{"compound": "Au2AgPd3In2", "space_group": "C222", "method": "SevenNet-l3i5 (machine-learned potential)", "E_form [eV atom⁻¹]": -0.3}
{"compound": "hexagonal CaLa", "space_group": "P-6m2, no. 187", "method": "MN15-L", "DOS within ~0.2 eV of EF [states/eV per atom]": 1.603, "mean carrier speed at the Fermi energy [10⁵ m/s]": 2.511}
{"compound": "monoclinic AuGa2AlSb4", "space_group": "C2/m, no. 12", "method": "MACE-MPA-0 (machine-learned potential)", "remark": "without LO-TO splitting", "ω_max(Γ) [cm⁻¹]": 208}
{"compound": "rhombohedral Ba3Lu4O9", "space_group": "R32, no. 155", "system": "(0001) plane strained biaxially by -1%", "method": "HSE06", "theoretical energy gap [eV]": 4.8, "experiment": "unstrained Ba3Lu4O9 (R3): band gap 5.64 eV (powder, diffuse reflectance)"}